DFT (PBEsol) predicts that VTiO4 [I-4m2, tetragonal] ((110)-plane biaxial strain: +2.25%, cell clamped out of plane) has a magnetic moment of 0.2 μB/atom.
DFT-LDA predicts that Fe5Ni3 [Cmmm] (+2.4% biaxial strain in the (100) plane, other dimensions held) (remark: doubtful) has a magnetic moment of 1.1 μB/atom. In the lab, unstrained Fe0.625Ni0.375 (alloy) shows a saturation moment per atom of 1.914 μB (2 K, mean moment, mainly fcc).
PW91 predicts that HfCoNiSi2 [I-4m2] has a magnetic moment of 0.1 μB/atom.
hybrid DFT (HSE06) gives SmSbTe [P4/nmm, tetragonal] (remark: doubtful: the run may have ended in a false, metastable or unconverged electronic or spin state) a magnetic moment of 1.7 μB/atom.
hybrid DFT (HSE06) predicts that spinel MnO2 has a magnetic moment of 1.0 μB/atom.
PBE+U gives Cr7SrO12 [Im-3, cubic] a magnetic moment of 1.0 μB/atom.
DFT (PBE) predicts that Gd2O2Se [P-3m1, trigonal] (under uniaxial strain of -1.2% in the [0001] direction) has a magnetic moment of 2.8 μB/atom.
DFT-LDA gives CaCu5-type Ni5La a magnetic moment of 0.2 μB/atom.
RPBE+D3 predicts that CuGaO2 [P3m1] (at 4 GPa) (remark: doubtful: the run may have ended in a false, metastable or unconverged electronic or spin state) has a magnetic moment of 0.0 μB/atom.
rSCAN predicts that Al2TiScO6 [P-3m1, trigonal] has a magnetic moment of 0.1 μB/atom.
DFT-LDA gives NbVO4 [Cmmm, orthorhombic] a magnetic moment of 0.3 μB/atom.
vdW-DF gives layered Li2MnO3 [C2/m] (+1.5% biaxial strain in the (001) plane) a magnetic moment of 0.0 μB/atom.
DFT (PBEsol) predicts that PtNi [R-3m, rhombohedral] has a magnetic moment of 0.5 μB/atom. In experiments on Ni0.5Pt0.5 (alloy, Fm-3m), the saturation moment per atom is 0.22 μB (average moment per atom).
DFT (PBEsol) predicts that Al3NiCoIr [P3m1, trigonal] has a magnetic moment of 0.0 μB/atom.
DFT (r2SCAN) gives FeKRbF5 [C2/m, monoclinic] a magnetic moment of 0.0 μB/atom.
PBE+U predicts that CuCr2Se2O10 [C2/m] has a magnetic moment of 0.3 μB/atom.
WC predicts that L10 PdMn [P4/mmm, tetragonal] (shear strain of +4.5% between the [100] and [001] directions) has a magnetic moment of 0.0 μB/atom.
DFT (PBE) predicts that MoFeSi2 [P2_1, monoclinic] (shear strain of +1.5% between the [010] and [100] directions) has a magnetic moment of 0.2 μB/atom.
DFT (PBE) predicts that MnFe2PdNi8 [P4mm] (-0.75% uniaxial strain along [001]) has a magnetic moment of 1.2 μB/atom.
PBE+U predicts that Li2Ni2TiO5 [C2] has a magnetic moment of 0.0 μB/atom.
DFT (PBE) predicts that Ba2Mn2Sb3Bi [I4mm, tetragonal] ((001) in-plane biaxial strain of -3%) has a magnetic moment of 0.0 μB/atom.
DFT (PBEsol) predicts that MoTi2HfO8 [Imm2, orthorhombic] has a magnetic moment of 0.2 μB/atom.
rev-vdW-DF2 predicts that Pt3Fe2 [R-3m, rhombohedral] (ferromagnetic (11-20) planes stacked antiferromagnetically) has a magnetic moment of 0.0 μB/atom.
DFT (PBEsol) gives VO2 [I4/mmm, tetragonal] a magnetic moment of 0.3 μB/atom.